Calculated properties

Task: estimate the DFT (PBEsol) result for La2Pd2Ag [Cmmm, orthorhombic].
Answer: calculated band gap 0.00 eV

Task: estimate the hybrid DFT (HSE06) result for β-gallium nitride.
Answer: calculated band gap 3.06 eV
Experimentally, it has a band gap of 3.28 eV (zincblende, 0 K).

Task: estimate the DFT (PBEsol) result for ZrTiZnGa [I-4m2, tetragonal] (-3.6% biaxial strain parallel to (001)).
Answer: calculated band gap 0.00 eV

Q: What does DFT (r2SCAN) give for WTeO6 [P2/m]?
A: The calculated band gap is 1.69 eV.

Task: estimate the vdW-DF-cx result for SrBiF5 [Immm, orthorhombic].
Answer: calculated band gap 3.86 eV

Q: What does HSE12s give for MnCoPd2Ni8 [P-1, triclinic]?
A: The calculated band gap is 0.00 eV.

Q: What does hybrid DFT (HSE06) give for CuCd2ScTe4 [Fmm2, orthorhombic]?
A: The calculated band gap is 2.09 eV.

Task: estimate the HSE06+D3 result for C8H8OSe2 [P-1, triclinic] (at a pressure of 2 GPa).
Answer: calculated band gap 2.42 eV

Q: What does hybrid DFT (HSE06) give for CuAuInAlTe4 [I-4, tetragonal] (+1.6% (110) biaxial strain, out-of-plane dimension fixed)?
A: The calculated band gap is 0.65 eV.

Q: What does TASK give for SiHF3 (trifluorosilane) [P63, hexagonal] (at a pressure of 8 GPa)?
A: The calculated band gap is 11.30 eV.

Q: What does GW (G0W0@HSE06) give for Sn2SeTe [Pmn21, orthorhombic] ([100] axis strained uniaxially by +0.8%)?
A: The calculated band gap is 0.80 eV.

Q: What does DFT (PBEsol) give for TiNiFe2Ir2Al2 [P-4m2, tetragonal] (remark: not the ground state)?
A: The calculated band gap is 0.00 eV.

Task: estimate the DFT (PBEsol) result for NbPt3 [Pm-3m, cubic] ([001] axis strained uniaxially by +0.75%).
Answer: calculated band gap 0.00 eV

Q: What does hybrid DFT (HSE06) give for AlIn3S4 [C2/m] (Cm order with 0% unlike pairs)?
A: The calculated band gap is 2.07 eV.

Q: What does hybrid DFT (HSE06) give for Cd2HfTiO6 [R3, rhombohedral] ([0001] axis strained uniaxially by +3%)?
A: The calculated band gap is 4.47 eV.

Q: What does hybrid DFT (HSE06) give for HgCdSe2 [P3m1]?
A: The calculated band gap is 0.47 eV.

Q: What does DFT (PBEsol) give for WIr5 [Amm2] (-2.4% biaxial strain in the (100) plane)?
A: The calculated band gap is 0.00 eV.

Q: What does DFT (r2SCAN) give for MgHg5S3Te3 [P3m1, trigonal]?
A: The calculated band gap is 0.00 eV.

Q: What does hybrid DFT (HSE06) give for SrLaCuS3 [Cmcm, orthorhombic] ([010] axis strained uniaxially by -1.6%)?
A: The calculated band gap is 2.31 eV.
Measurements on unstrained SrLaCuS3 (alloy, Pnma) find a band gap of 1.86 eV (diffuse reflectance).

Task: estimate the SCAN+rVV10 result for C3H6N8 [P-1, triclinic].
Answer: calculated band gap 4.34 eV

Task: estimate the HISS+SOC result for Hf2Zr2C3O [R-3m, rhombohedral] (at a pressure of 10 GPa).
Answer: calculated band gap 0.00 eV

Q: What does HSE06+D3 give for CTe2 (carbon ditelluride) [Pbcn, orthorhombic] (at a pressure of 1.5 GPa)?
A: The calculated band gap is 0.80 eV.

Task: estimate the HSEsol result for CrMnSb2O8 [Cmmm].
Answer: calculated band gap 1.86 eV

Task: estimate the hybrid DFT (HSE06) result for RbTaP2O8 [C2/m, monoclinic] ([001] axis strained uniaxially by +1.5%).
Answer: calculated band gap 5.05 eV